Computed values

crystal & symmetry & method & bulk modulus K [GPa] & measured \\
\hline
TaPt & R-3m & DFT-PBEsol & 254 & - \\
VMoSe3Te & P3m1 & rVV10 & 44 & - \\
HgMgZnS₂Se & Pm & MACE-MPA-0+D3(BJ) (machine-learned potential) & 57 & - \\
YInS₂ & R-3m & MACE-MPA-0 (machine-learned potential) & 35 & - \\
Mo₂Ru₃Al & P4/mmm & DFT-HSE06 & 283 & - \\
Ti₃NbC₂N₂ & Cmmm & MACE-MPA-0 (machine-learned potential) & 301 & - \\
ZnWN₂ & P6₃/mmc & PET-OMAD-S (machine-learned potential) & 273 & - \\
MgAu₂ZnSn & P3m1 & DFT-PBEsol & 82 & - \\
ZrNiCuAl & F-43m & PET-OMat-S (machine-learned potential) & 138 & - \\
Li₃Cu & Pmm2 & DFT-HSE06 & 26 & - \\
TiVC & P4/nmm & MACE-MPA-0 (machine-learned potential) & 238 & - \\
Na2PbSnCl6 & R3 & PET-OMAD-S (machine-learned potential) & 20 & - \\
In3Ga2Al2As7 & R3m & DFT-PBEsol & 63 & - \\
La₂Ga₂Te₃Se & Pm & DFT-PBEsol & 58 & - \\
Ti3Ge & I4/mmm & PET-OMat-S (machine-learned potential) & 114 & - \\
CsLi₂Sb & Pmmn & DFT-PBEsol & 17 & - \\
Ir₅Rh₃ & P4/mmm & DFT-PBEsol & 352 & - \\
TiNbCo₄Al₂ & Pmm2 & DFT-PBEsol & 188 & - \\
InAl₂P₂Sb & Cm & DFT (LDA) & 72 & - \\
CaFe₂Al₃ & P4/mmm & HISS & 72 & - \\
MoVSi₂ & P2/m & DFT-PBEsol & 199 & - \\
Ta3HfV2C6 & P4mm & DFT-PBEsol & 310 & - \\
Y₂PdAuAl₄ & Amm2 & DFT-PBEsol & 104 & - \\
RhNiCuAl₃ & P4mm & DFT-PBEsol & 169 & - \\
geikielite (magnesium metatitanate) & - & DFT-PBEsol & 175 & bulk modulus 161 GPa (single crystal, high-pressure single-crystal X-ray diffraction) \\
WTiS2Se2 & R3m & rVV10 & 49 & - \\
BaZn₂Al & R-3m & DFT-HSE06 & 39 & - \\
Rh₇In & Fm-3m & DFT-PBEsol & 260 & - \\
HfZrAg₂ & P4mm & DFT-HSE06 & 116 & - \\
La₂Co₂RhNi & C2/m & DFT-PBEsol & 123 & - \\
NaGaGeSe2S2 & C2 & PET-OMAD-S (machine-learned potential) & 23 & - \\
BaSrTa₄O₁₂ & P2/m & HISS & 140 & - \\